Simulation summary

| Compound | Space group | Case | Method | Remark | Highest-frequency Γ mode without LO–TO splitting [cm⁻¹] | measured |
|---|---|---|---|---|---|---|
| SnZrBa2O6 | P4/mmm | +0.5% biaxial strain in the (001) plane | GGA-PBEsol | without LO-TO splitting | 713 | - |
| LiPd4PBi2 | P4/mmm | - | MACE-MPA-0 (machine-learned potential) | without LO-TO splitting | 283 | - |
| B1 NdS | - | - | PET-OMat-S (machine-learned potential) | without LO-TO splitting | 258 | - |
| ZnPbAsI | Pmm2 | - | MACE-MPA-0 (machine-learned potential) | without LO-TO splitting | 226 | - |
| AlSc4N5 | Immm | - | GGA-PBEsol | without LO-TO splitting | 690 | - |
| SnSiC2 | P3m1 | - | SevenNet-l3i5 (machine-learned potential) | without LO-TO splitting | 847 | - |
| VZn2Ge | P4/mmm | - | SevenNet-0 (machine-learned potential) | doubtful: it relaxed to a cell whose proportions differ from the given one's by over 8%; without LO-TO splitting | 254 | - |
| Hg2Sn2Se3Te | Pmmm | - | PET-OMat-S (machine-learned potential) | without LO-TO splitting | 120 | - |
| HfSnS4 | P-3m1 | - | optB88-vdW | without LO-TO splitting | 342 | - |
| hafnon (HfSiO4) | - | +4.5% shear strain between [110] and [001] | GGA-PBEsol | without LO-TO splitting | 1020 | unstrained HfSiO4 (I41/amd): highest zone-centre phonon 1018 cm⁻¹ (Raman spectroscopy) |
| Sn2Na | I4/mmm | on the lattice of NaIn2 | GGA-PBEsol | without LO-TO splitting | 156 | - |
| SnAuMgLi | F-43m | - | PET-MAD-S 1.6 (machine-learned potential) | without LO-TO splitting | 309 | - |
| GeSe | - | two-dimensional (2D) nanosheet | PET-OMAD-S (machine-learned potential) | without LO-TO splitting | 272 | - |
| Al3GaN4 | P3m1 | +1.6% uniaxial strain along [0001] | LDA | without LO-TO splitting | 812 | - |
| beta-MoSi2 | P6222 | - | GGA-PBEsol | without LO-TO splitting | 416 | MoSi2 (I4/mmm): highest zone-centre phonon 440 cm⁻¹ (Raman scattering) |
| SnCu2Ag | P4/mmm | - | LDA | without LO-TO splitting | 183 | - |